Simulation summary

PdNaIO₆ (P312) was studied in r2SCAN, where its mean atomic volume equals 13 Å3/atom.
C₃H₆Cl₄N₃O₂P₃ (Cmc2₁) was studied in r²SCAN+rVV10, where its mean atomic volume equals 14 Å3/atom. Experimentally, it has a volume of 15.17 Å³/atom (293 K, diffraction).
Bi₂MnLa₆ (P-62m) was studied in r²SCAN+rVV10, where its mean atomic volume equals 34 Å3/atom.
Within r2SCAN, Na2Li2OsO6 (P-31m) is found to have a mean atomic volume of 11 Å3/atom.
Al₂Se₂S (I4₁md) was studied in r²SCAN+rVV10, where its mean atomic volume equals 27 Å3/atom.
CaMgIn (P4/nmm) was studied in r2SCAN, where its mean atomic volume equals 28 Å3/atom.
Zn₇Cu₄La₃ (C2/m) was studied in r2SCAN, where its mean atomic volume equals 18 Å3/atom.
Within r2SCAN, Ba3Ag3In (Cmcm) is found to have a mean atomic volume of 33 Å3/atom.
Within r2SCAN, Ta6NiAu (Pm-3) is found to have a mean atomic volume of 17 Å3/atom.
AuBa₂P₂ (C2/m) was studied in r²SCAN+rVV10, where its mean atomic volume equals 27 Å3/atom.
AuV₆As (Pm-3) was studied in r2SCAN, where its mean atomic volume equals 14 Å3/atom.
Hg₃BaSb (I4mm) was studied in r²SCAN+rVV10, where its mean atomic volume equals 29 Å3/atom.